Calculated properties

[r2SCAN meta-GGA] MnPdRhSe4 (space group No. 8): magnetization M = 0.0 Bohr magnetons per atom
[r2SCAN+rVV10] Ba6AgP2 (space group No. 162): magnetization M = 0.1 Bohr magnetons per atom
[r2SCAN+U] RbGaUBr6 (space group P-31c): magnetization M = 0.2 Bohr magnetons per atom
[r2SCAN meta-GGA] ScZr2Sn2 (space group No. 127): magnetization M = 0.0 Bohr magnetons per atom
[r2SCAN meta-GGA] NiAu3 (space group P4/mmm): magnetization M = 0.0 Bohr magnetons per atom
[r2SCAN meta-GGA] Ti3Ge (space group Cmcm): magnetization M = 0.0 Bohr magnetons per atom
[r2SCAN meta-GGA] CsPtH2F8 (space group No. 2): magnetization M = 0.0 Bohr magnetons per atom
[r2SCAN meta-GGA] VFe2Pd5 (space group No. 55): magnetization M = 0.6 Bohr magnetons per atom
[r2SCAN+U+rVV10] MgV6O5F19 (space group No. 1): magnetization M = 0.0 Bohr magnetons per atom
[r2SCAN+rVV10] CsPb2PuBr8 (space group No. 10): magnetization M = 0.4 Bohr magnetons per atom
[r2SCAN meta-GGA] ScMn3Pt12 (space group No. 123): magnetization M = 0.9 Bohr magnetons per atom
[r2SCAN+rVV10] Cs2ReCl4F2 (space group No. 12): magnetization M = 0.0 Bohr magnetons per atom
[r2SCAN meta-GGA] Ba3Sc2AmO9 (space group P-3m1): magnetization M = 0.0 Bohr magnetons per atom
[r2SCAN+U] Ba2Cu2RhO6 (space group C2/m): magnetization M = 0.3 Bohr magnetons per atom
[r2SCAN+U] FeRhTeO6 (space group P42nm): magnetization M = 0.0 Bohr magnetons per atom
[r2SCAN meta-GGA] Rb2Na(O2)4 (space group No. 12): magnetization M = 0.5 Bohr magnetons per atom
[r2SCAN meta-GGA] K3AmSi2O7 (space group No. 63): magnetization M = 0.5 Bohr magnetons per atom
[r2SCAN+rVV10] MnN2Cl2 (space group No. 12): magnetization M = 0.0 Bohr magnetons per atom
[r2SCAN+U+rVV10] KMnAcCl6 (space group No. 163): magnetization M = 0.0 Bohr magnetons per atom
[r2SCAN meta-GGA] CsRhF5 (space group No. 74): magnetization M = 0.0 Bohr magnetons per atom
[r2SCAN meta-GGA] EuAu5 (space group P6/mmm): magnetization M = 1.2 Bohr magnetons per atom [measured: saturation moment per atom 1.167 μB (single crystal, 2 K, saturation magnetisation)]
[r2SCAN+U] Ca2NiSbO6 (space group P-1): magnetization M = 0.1 Bohr magnetons per atom
[r2SCAN meta-GGA] KGdCu2F8 (space group I422): magnetization M = 0.0 Bohr magnetons per atom
[r2SCAN meta-GGA] ScNiPt4Ga2 (space group No. 123): magnetization M = 0.0 Bohr magnetons per atom
[r2SCAN+U] Mg2Co3O8 (space group P63mc): magnetization M = 0.2 Bohr magnetons per atom
[r2SCAN meta-GGA] Cr8ZnAl3 (space group No. 123): magnetization M = 0.0 Bohr magnetons per atom
[r2SCAN+rVV10] MnCrTe3 (space group No. 148): magnetization M = 1.4 Bohr magnetons per atom
[r2SCAN meta-GGA] Cu3Se2 (space group No. 155): magnetization M = 0.1 Bohr magnetons per atom
[r2SCAN+U] MnSc2VO6 (space group No. 1): magnetization M = 0.0 Bohr magnetons per atom
[r2SCAN meta-GGA] Sc2Mn (space group No. 139): magnetization M = 0.7 Bohr magnetons per atom
[r2SCAN meta-GGA] La2MnRh3P4 (space group No. 115): magnetization M = 0.0 Bohr magnetons per atom
[r2SCAN+U] KNaCuP2O7 (space group No. 14): magnetization M = 0.0 Bohr magnetons per atom